Computed values

1. ordered In0.5Ga0.5S (#164), nanosheet, 2 layers: HSE06@PBE (remark: doubtful) E_vac − E_CBM 4.54 eV
2. GaAlSbBi (11-20) surface (#160), 9.0 Å film: HSE06+D3(BJ) E_vac − E_CBM 3.64 eV
3. PtPdSe4 (001) surface (#14), 5.9 Å film: DFT (PBEsol) E_vac − E_CBM 4.24 eV
4. Cu2O (111) surface (#224), 12.1 Å film: HSEsol E_vac − E_CBM 3.87 eV; vs measured: Cu2O (cuprite, Pn-3m): electron affinity 3.1 eV (300 K, approximate)
5. β-InSe, nanosheet, 3 layers: PBE+D3(BJ) E_vac − E_CBM 4.69 eV; vs measured: InSe (layered, R3m): electron affinity 4.45 eV (few layers)
6. MgZn2Te3 (11-20) surface (#156), 4.4 Å film: DFT (r2SCAN) E_vac − E_CBM 2.81 eV
7. TiSn2S6 (#12), nanosheet, 1 layer: PBE+D3(BJ) E_vac − E_CBM 5.79 eV
8. AgReO4 (001) surface (#88), 11.3 Å film: DFT (PBEsol) E_vac − E_CBM 5.13 eV
9. orthorhombic perovskite SrZrO3 (100) surface (#62), 5.9 Å film: DFT (PBE) E_vac − E_CBM 1.77 eV
10. ordered Cd0.5Hg0.5S0.5Te0.5 (11-20) surface (#160), 4.4 Å film: DFT (PBEsol) E_vac − E_CBM 3.88 eV
11. ordered Ga0.75Al0.25N (11-20) surface (#156), 6.3 Å film: DFT (LDA) E_vac − E_CBM 4.18 eV
12. ordered BiSbS1.5Te1.5 (#8), nanosheet, 2 layers: PBEsol+D3(BJ) E_vac − E_CBM 4.66 eV
13. Al3PAs2 (11-20) surface (#156), 10.0 Å film: DFT (r2SCAN) E_vac − E_CBM 4.48 eV
14. ordered Ge0.5Sn0.5O2 (010) surface (#65), 6.6 Å film: DFT (PBEsol) E_vac − E_CBM 6.38 eV
15. GaAl2P3, (010)-cut slab, about 12 Å thick ({110} on the underlying cubic axes), with Sb for the outermost P: HSE06@PBE E_vac − E_CBM 3.85 eV
16. anatase TiO2 (110) surface, 4.0 Å film: DFT (PBEsol) E_vac − E_CBM 4.14 eV; vs measured: TiO2 (anatase, I41/amd): electron affinity 4.2 eV